First-principles data

- delafossite CuAlO2 [R-3m]: r2SCAN+D3 (remark: of the electrons alone, at long wavelengths) real part of the refractive index 2.30, refractive index anisotropy (Δn) 0.367
- Sr(NO3)2 [Pa-3]: HSE06+D3 (remark: of the electrons alone, at long wavelengths) real part of the refractive index 1.55, refractive index anisotropy (Δn) 0.000; vs lab value: refractive index = 1.588 (single crystal, at 589 nm, 298 K)
- MgGa2S4 [C2/c], on the r2SCAN structure: PBEsol (remark: on the structure from r²SCAN, of the electrons alone, at long wavelengths) real part of the refractive index 2.40, refractive index anisotropy (Δn) 0.0906
- Sr2YNbO6 [P21/c]: HSE06 (remark: of the electrons alone, at long wavelengths) real part of the refractive index 2.00, refractive index anisotropy (Δn) 0.00923
- LiCuVO4 [Imma]: PBEsol (remark: of the electrons alone, at long wavelengths) real part of the refractive index 2.76, refractive index anisotropy (Δn) 0.864
- β-CdP2: RPBE (remark: of the electrons alone, at long wavelengths) real part of the refractive index 3.10, refractive index anisotropy (Δn) 0.101; vs lab value: refractive index = 3.422 (single crystal, at 632.8 nm, in the basal plane, 293 K)
- scheelite-type SrMoO4 [I41/a]: PBEsol (remark: of the electrons alone, at long wavelengths) real part of the refractive index 1.94, refractive index anisotropy (Δn) 0.00743; vs lab value: refractive index = 1.94 (scheelite, single crystal)
- clausthalite (PbSe): HSE06 (remark: of the electrons alone, at long wavelengths) real part of the refractive index 4.03, refractive index anisotropy (Δn) 0.000; vs lab value: refractive index = 4.6 (at 3000 nm)
- B1 NaI: RPBE (remark: of the electrons alone, at long wavelengths) real part of the refractive index 1.77, refractive index anisotropy (Δn) 0.000; vs lab value: refractive index = 1.85 (298 K, Tl-activated)
- ZrSe3 [P21/m]: HSE06 (remark: of the electrons alone, at long wavelengths) real part of the refractive index 2.73, refractive index anisotropy (Δn) 0.812
- tetragonal ZnF2: r2SCAN0 (remark: of the electrons alone, at long wavelengths) real part of the refractive index 1.50, refractive index anisotropy (Δn) 0.0295; vs lab value: refractive index = 1.497 (rutile, single crystal)
- InI [Cmcm]: r2SCAN+rVV10 (remark: of the electrons alone, at long wavelengths) real part of the refractive index 3.03, refractive index anisotropy (Δn) 0.270
- zircon-type ZrSiO4: LDA (remark: of the electrons alone, at long wavelengths) real part of the refractive index 2.04, refractive index anisotropy (Δn) 0.0513; vs lab value: refractive index = 1.96 (zircon), size of the birefringence = 0.059 (zircon, at 589 nm, high type)
- γ-CuI [F-43m]: PBE0 (remark: of the electrons alone, at long wavelengths) real part of the refractive index 2.21, refractive index anisotropy (Δn) 0.000; vs lab value: refractive index = 2.346 (at 589 nm, 298 K)
- Gd2CuO4 [I4/mmm], on the r2SCAN structure: PBEsol+U (remark: on the structure from r²SCAN, of the electrons alone, at long wavelengths) real part of the refractive index 2.63, refractive index anisotropy (Δn) 0.650
- rhombohedral LiNbO3 [R3c]: r2SCAN0 (remark: of the electrons alone, at long wavelengths) real part of the refractive index 2.08, refractive index anisotropy (Δn) 0.0605; vs lab value: refractive index = 2.2 (at 1060 nm, 298 K), size of the birefringence = 0.0919 (single crystal, at 600 nm)
- LiFePO4 [Pnma]: HSE06 (remark: of the electrons alone, at long wavelengths) real part of the refractive index 1.70, refractive index anisotropy (Δn) 0.0106; vs lab value: refractive index = 1.695 (triphylite, at 589 nm, middle principal value), size of the birefringence = 0.008 (triphylite)
- 1T-ZrS2 [P-3m1]: BLYP (remark: it relaxed far from the starting structure; of the electrons alone, at long wavelengths) real part of the refractive index 2.15, refractive index anisotropy (Δn) 1.14; vs lab value: refractive index = 3.14 (in the basal plane)
- chalcostibite CuSbS2 [Pnma]: PBE (remark: of the electrons alone, at long wavelengths) real part of the refractive index 3.76, refractive index anisotropy (Δn) 0.239
- Ba3MgSb2O9 [P63/mmc]: HSE06+D3 (remark: of the electrons alone, at long wavelengths) real part of the refractive index 1.89, refractive index anisotropy (Δn) 0.0256
- manganocolumbite (MnNb2O6): HSEsol (remark: of the electrons alone, at long wavelengths) real part of the refractive index 2.21, refractive index anisotropy (Δn) 0.0994
- aragonite CaCO3 [Pnma], on the r2SCAN structure: r2SCAN with independent particles and HSE06's gap, at 589 nm real part of the refractive index 1.68, refractive index anisotropy (Δn) 0.183; vs lab value: refractive index = 1.63 (aragonite, at 589 nm, average over directions), size of the birefringence = 0.155 (aragonite, at 589 nm)
- LiMnPO4 [Pnma]: BLYP (remark: of the electrons alone, at long wavelengths) real part of the refractive index 1.79, refractive index anisotropy (Δn) 0.0510; vs lab value: refractive index = 1.669 (lithiophilite, olivine type, at 589 nm, least principal value, natural mineral), size of the birefringence = 0.014 (lithiophilite, at 589 nm, approximate maximum birefringence)
- sphalerite (ZnS), on the r2SCAN+D4 structure: r2SCAN (remark: of the electrons alone, at long wavelengths) real part of the refractive index 2.33, refractive index anisotropy (Δn) 0.000; vs lab value: refractive index = 2.26 (zincblende, at 3000 nm); ZnS (wurtzite, P63mc): size of the birefringence = 0.004 (single crystal, at 1400 nm)
- NiWO4 [P2/c]: PBEsol (remark: of the electrons alone, at long wavelengths) real part of the refractive index 3.19, refractive index anisotropy (Δn) 0.307
- BaSm2ZnO5 [Pnma]: PBEsol (remark: of the electrons alone, at long wavelengths) real part of the refractive index 2.18, refractive index anisotropy (Δn) 0.0334
- Li2TiGeO5 [P4/nmm]: HSE06+D3 (remark: of the electrons alone, at long wavelengths) real part of the refractive index 1.83, refractive index anisotropy (Δn) 0.0474
- cryolite (Na3AlF6): HSE06 (remark: of the electrons alone, at long wavelengths) real part of the refractive index 1.34, refractive index anisotropy (Δn) 0.00152; vs lab value: refractive index = 1.35 (at 5000 nm), size of the birefringence = 0.001 (cryolite, single crystal, at 589 nm)
- NaCl-type CaSe: LDA (remark: of the electrons alone, at long wavelengths) real part of the refractive index 2.45, refractive index anisotropy (Δn) 0.000; vs lab value: refractive index = 2.274 (B1, at 589 nm)
- Bi2ZnB2O7 [Pba2], on the r2SCAN+D4 structure: r2SCAN (remark: of the electrons alone, at long wavelengths) real part of the refractive index 2.07, refractive index anisotropy (Δn) 0.0679
- BaGa2Si2O8 [C2/c]: revPBE+D3 (remark: of the electrons alone, at long wavelengths) real part of the refractive index 1.69, refractive index anisotropy (Δn) 0.0187
- chalcopyrite ZnGeP2 [I-42d]: PBEsol (remark: of the electrons alone, at long wavelengths) real part of the refractive index 3.51, refractive index anisotropy (Δn) 0.0448; vs lab value: refractive index = 3.1 (chalcopyrite, mid-infrared), size of the birefringence = 0.039 (single crystal, positive (ne > no))